DFT results

WMoS3Se (Cm) by PBE+D3(BJ) -> directional harmonic mean hole mass ⟨1/mh*⟩⁻¹ 0.721 m₀
rock-salt rubidium bromide, S incorporated on the Br sublattice, 25% S doping by DFT (PBEsol) -> calculated maximum gap around the Fermi energy 3.285 eV, calculated energy of the lowest unoccupied state relative to the highest occupied state 0.000 eV [experimental value: undoped RbBr (NaCl structure, Fm-3m): band gap 7.2 eV]
InAlO3(10-10) (P63/mmc), 11.3 Å slab by PET-OMAD-S (machine-learned potential) -> surface energy 1.1 J/m²
Co2ZnGe (Fm-3m), (110) surface, 8.0 Å film by DFT (LDA) -> near-Fermi-level density of states (DOS, window half-width ≈ 0.2 eV) 0.789 states/eV per atom
Sr2SnS4 (Ama2), Cl substituting for S (5-fold site), 12.5% Cl by LAK -> calculated maximum gap around the Fermi energy 1.026 eV, calculated energy of the lowest unoccupied state relative to the highest occupied state 0.655 eV
zinc-blende gallium phosphide(110), 3.9 Å slab by HSE06@PBE -> conduction band minimum below the vacuum level 3.5 eV [experimental value: electron affinity 3.74 eV ((110) face, photoemission ionisation energy less the band gap)]
willemite-II silicon nitride, In incorporated on the Si sublattice, 16.7% In doping by DFT (PBE) -> total spin moment ms of the cell 1 μ_B, largest single-site spin moment (m_max) 0.193 μ_B
PbZnS2 (R3m), (11-20) surface, 3.9 Å film by DFT (r2SCAN) -> ionization potential (IP) 5.4 eV
lutetium monotelluride (P63/mmc), I incorporated on the Te sublattice, 12.5% I doping by DFT (PBE) -> near-Fermi-level density of states (DOS, window half-width ≈ 0.4 eV) 0.663 states/eV per atom
MoSSe (P3m1) by HSE06@PBE -> calculated maximum gap around the Fermi energy 0.864 eV, calculated energy of the lowest unoccupied state relative to the highest occupied state 0.864 eV [experimental value: MoSSe (P3m1): optical gap 1.68 eV (film, 1 layer, photoluminescence)]
RuWO5(010) (Amm2), 9.8 Å slab by DFT (PBEsol) -> work function Φ 5.2 eV
beta-GaAlO3(100), 11.8 Å slab by HSE06@PBE -> conduction band minimum below the vacuum level 3.4 eV